First-principles data

formula & space group & theory & result & experimental value \\
\hline
gray elemental selenium & - & PBE & ρ 4.439 g/cm³; mean NN distance 2.402 Å; cell length c 5.046 Å; average nearest-neighbor distance at the 2-coordinate Se site 2.402 Å & density 4.81 g/cm³ (hexagonal chains, 298 K), a = 4.368, c = 4.958 Å (trigonal chain structure, x-ray diffraction) \\
half-Heusler MnPdSb & F-43m, No. 216 & PBE & ρ 7.823 g/cm³; mean NN distance 2.692 Å; lattice constant a 6.218 Å; average nearest-neighbor distance at the 8-coordinate Pd site 2.692 Å & a = 6.26 Å (half-Heusler) \\